Simulation summary

Compound & Symmetry & Theory & Remark & Result & measured \\
\hline
cubic Rb2KLuF6 & - & HSE06 & - & calculated Eg^dir 7.96 eV & - \\
BiNiO(BO3) & Pnma & r2SCAN+U & the magnetic order is undecided & maximum local moment m_max 1.70 μ_B; Js 0.00 T; magnetic energy difference ΔE = E_other − EFM (lowest-energy other order) 0.0 meV per magnetic atom & - \\
K2AgSb & No. 63 & r²SCAN & - & volume per atom 34 Å³/atom & K2AgSb (C2221): volume 33.97 Å³/atom (diffraction) \\
K3NbO2S2 & No. 42 & HSEsol & - & calculated Eg^dir 4.54 eV; crystallographic density Dx 2.40 g/cc; decomposition energy (negative if stable) 20 meV/atom & - \\
1T-VI2 & - & r2SCAN+U & - & ΔEf -0.8 eV atom⁻¹ & formation enthalpy -63 kcal/mol, or -0.911 eV/atom (CdI2 type, 298 K) \\
vacancy-ordered double perovskite Cs2HfI6 & - & DD-r2SCANH with spin-orbit coupling & - & calculated bandgap 3.7 eV & - \\
MnAs2O5 & No. 1 & r2SCAN+U & - & volume per atom 15 Å³/atom & - \\
Ta2Cr3Al15 & No. 69 & PBE & - & volume per atom 15 Å³/atom & - \\
Cs2NaAu & No. 166 & PBE & - & volume per atom 62 Å³/atom & - \\
Ca2PtGe3 & No. 191 & r²SCAN & - & ΔEf -0.8 eV atom⁻¹ & - \\
NiZnSb2 & No. 164 & r²SCAN & - & K0 86 GPa & - \\
Y2BiO4Cl & P4mm & HSE06+D3 & - & volume per atom 16 Å³/atom & - \\